Crystal & Symmetry & System & Method & Remark & V/N [Å3/atom] & measured \\
\hline
CSn & P42/mnm & +1% uniaxial strain along [001] & r2SCAN meta-GGA & - & 16.9 & - \\
GeS5Sr4 & I4 & - & DFT (PBEsol) & - & 25.6 & - \\
GaLa3Tl2 & P-3m1 & - & DFT (PBEsol) & doubtful: it relaxed to a cell whose proportions differ from the given one's by over 8% & 28.7 & - \\
BaWSe4 & I41/a & - & DFT-LDA & - & 30.0 & - \\
Ba4PoTe3 & Pm-3m & - & optB86b-vdW & - & 43.2 & - \\
BrSSb & C2/m & - & PBEsol+D3(BJ) & - & 24.3 & BrSSb (Pnma): volume 26.01 Å³/atom (diffraction) \\
Au3PS4 & P-43m & - & HSE06 hybrid DFT & - & 21.3 & - \\
GePb5Sn2 & P3m1 & - & r2SCAN meta-GGA & - & 37.7 & - \\
CuNZr2 & R-3m & - & DFT (PBEsol) & - & 15.0 & - \\
AgIn4LaMg & P4/mmm & - & DFT (PBEsol) & - & 24.6 & - \\
AlCoCu & I4mm & -3.6% uniaxial strain along [110] & DFT (PBEsol) & - & 11.4 & - \\
O2Sc4SeSn & P-6m2 & - & MACE-MPA-0 (machine-learned potential) & - & 16.4 & - \\